Computed values

GGA-PBEsol run on monoclinic Ag2 Br6 Pb1 Sn1 (Cm, monoclinic) finished: volume = 34.9 Å³ per atom
rMS-RPBEl run on tetragonal Al2 Pd1 Se4 (I-42m, tetragonal) finished: volume = 24.7 Å³ per atom
optB88-vdW run on rhombohedral As2 In3 (R-3m, rhombohedral) finished: volume = 25.3 Å³ per atom
HSE run on SrIn2O4 (Pnma) finished: volume = 13.2 Å³ per atom [measured: volume = 13.10 Å³/atom (diffraction)]
GFN1-xTB (tight binding) run on SnSi5 (I-4m2), at 4.5 GPa finished: volume = 22.3 Å³ per atom
LDA run on SnSi7C8 (F-43m) finished: volume = 10.8 Å³ per atom
r²SCAN run on monoclinic Al1 B1 Ga1 In1 Sb4 (Pm, monoclinic) finished: volume = 27.7 Å³ per atom
r²SCAN+rVV10 run on Hf2InN (P63/mmc) finished: volume = 16.6 Å³ per atom
HSE run on orthorhombic O2 S1 W1 (Cmmm, orthorhombic) finished: volume = 18.1 Å³ per atom
MACE-MPA-0 (machine-learned potential) run on NaBO2 (Cc) finished: volume = 13.3 Å³ per atom [measured: NaBO2 (R-3c): volume = 11.08 Å³/atom (diffraction)]
HSE run on Ga4C3 (R-3m), +1.6% biaxial strain in the (0001) plane finished: volume = 12.6 Å³ per atom
r²SCAN run on orthorhombic N3 Nb2 V1 (Amm2, orthorhombic) finished: volume = 10.1 Å³ per atom
GGA-PBEsol run on tetragonal ordered HgS0.5Se0.5 (P-4m2, tetragonal) finished: volume = 27.1 Å³ per atom
GGA-PBEsol run on Ce2N2Se (P-3m1), -3% biaxial strain in the (0001) plane finished: volume = 17.4 Å³ per atom
GGA-PBEsol run on orthorhombic Au1 K1 S1 (Cmcm, orthorhombic) finished: volume = 26.9 Å³ per atom [measured: volume = 26.89 Å³/atom (diffraction)]
HSEsol run on rutile-type ZrO2 (P42/mnm), at 8 GPa finished: volume = 12.1 Å³ per atom [measured: ZrO2 (P21/c) at ambient pressure: volume = 11.70 Å³/atom (diffraction)]